IrNiSi2 (space group Pmc21) was studied in PET-OMat-S (machine-learned potential) (remark: without LO-TO splitting), where its highest zone-center phonon frequency equals 418 cm-1.
Within LDA, a (111) film of Ni (about 14 Å thick, with Ru for the outermost Ni) is found to have a work function of 5.58 eV.
Within SCAN, a (100)-oriented surface of ferroelectric orthorhombic HfO2 (5.2 Å film) is found to have an electron affinity of 3.22 eV. As measured, HfO2 (phase not stated) has an electron affinity of 2.5 eV.
3C-SiC (space group F-43m) was studied in PBEsol+D3, where its volume equals 10.3 Å³/atom. Measurements on SiC (F-43m) find a volume of 10.35 Å³/atom (diffraction).
A (110)-oriented surface of CsCl (space group Pm-3m) (16.8 Å film) was studied in LDA, where its calculated smallest direct gap equals 4.584 eV. Experimentally, bulk CsCl (Pm-3m) has a band gap of 8.2 eV.
A (001)-oriented surface of MoSi2-type Au2Al (17.4 Å film) was studied in PBEsol, where its surface energy equals 1.50 J/m2.
Within HSE06+D3(BJ), Te substituting for S in a sheet of InS (1 in 18) (remark: doubtful) is found to have an electron affinity of 3.99 eV.
A 2D sheet of GeC (space group P63/mmc) (2 layers) was studied in HSE06, where its ionization energy equals 5.35 eV.
Within PBEsol, the Cu_Ni defect (next to 4 Ga and 8 Ni) in Ni6GaSi (space group P4/mmm) (1 in 24) is found to have a lattice constant a of 3.507 Å, a lattice constant c of 6.966 Å, a mean distance from the doped site to its 12 nearest neighbours of 2.512 Å and a change in volume per atom of 0.295 %.
Within rSCAN, the neutral V_Ba defect in Ba2TiSnO6 (space group Amm2) (30-atom cell) (remark: doubtful) is found to have a net spin moment of the cell of 2 μB.
Within PBE, the (100) surface of PtNiSi2 (space group Pmn21) (5.3 Å film) is found to have a work function of 4.67 eV.
antifluorite Na2Te was studied in LDA, where its formation energy equals -0.92 eV/atom. As measured, it has a formation enthalpy of -351.3 kJ/mol (298 K).